First-principles data

crystal  space group  theory  remark  top optical phonon [cm⁻¹]  observed
SnWO4  Pnna  r²SCANh  without LO-TO splitting  997  highest zone-centre phonon = 778 cm⁻¹ (powder, micro-Raman spectroscopy)
Dion–Jacobson CsBa2Ta3O10  -  r²SCANh  without LO-TO splitting  965  -
orthorhombic gadolinium scandium oxide  Pnma  DFT-HSE06  without LO-TO splitting  669  highest zone-centre phonon = 669 cm⁻¹ (single crystal, polarized Raman scattering at room temperature)
kesterite Ag2ZnGeS4  -  DFT-HSE06  without LO-TO splitting  381  -
orthorhombic Sr2Ga6O11  Pnnm  PBE0  without LO-TO splitting  832  -
triclinic Sn(PO4)(OH)  P-1  r²SCANh  without LO-TO splitting  3535  -
ZnS  R3m  B3LYP  without LO-TO splitting  330  ZnS (F-43m): highest zone-centre phonon = 277 cm⁻¹ (Raman scattering at room temperature)
AgScS2  R3m  r²SCANh  without LO-TO splitting  371  -
tetragonal Cd3MnTe4  I-42m  DFT-r2SCAN  without LO-TO splitting  185  -
rhombohedral barium hydride nitride  R-3m  r²SCANh  without LO-TO splitting  678  -
Fe2Mo3O12  Pbcn  r²SCAN+U  without LO-TO splitting  1002  -
orthorhombic CaScO(BO3)  Pnma  DFT-r2SCAN  without LO-TO splitting  1363  -
orthorhombic MgMo2O5  Cmcm  r²SCAN+U  without LO-TO splitting  750  -
rhombohedral NaBiTe2  R-3m  r²SCAN+rVV10  without LO-TO splitting  148  -
MgFeGaO4  Imma  DFT-r2SCAN  without LO-TO splitting  677  -
rhombohedral InSbTe3  R3m  r²SCAN+rVV10  without LO-TO splitting  169  -
orthorhombic CuMgVO4  Cmcm  r²SCAN+U  without LO-TO splitting  874  -
Ba3SrMg2Te2O12  R3m  DFT-r2SCAN  without LO-TO splitting  753  -
tetragonal AgIn2AsS2  I-4m2  HSEsol  without LO-TO splitting  308  -
B3 calcium monoselenide  -  r²SCAN+rVV10  without LO-TO splitting  210  CaSe (Fm-3m): highest zone-centre phonon = 168 cm⁻¹ (single crystal, infrared reflection)
Rb6Si10O23  Amm2  r²SCANh  without LO-TO splitting  1166  -
trirutile-type nickel tantalate  -  r²SCAN+U  without LO-TO splitting  886  -
rutile zinc(II) fluoride  -  r²SCAN0  without LO-TO splitting  538  highest zone-centre phonon = 522 cm⁻¹ (rutile, single crystal, B2g, Raman)
monoclinic chromium(III) metaphosphate  Cc  r²SCAN+U  without LO-TO splitting  1335  -